Simulation summary

| compound | symmetry | functional | result | experiment |
|---|---|---|---|---|
| rhombohedral vanadium(III) oxide bromide | R-3, no. 148 | PBE | atomic volume 22 Å³ per atom | VOBr (Pmmn): volume 17.92 Å³/atom (diffraction) |
| trigonal YAuTe2 | P-3m1, no. 164 | HSE06 | calculated lowest direct bandgap 1.19 eV | - |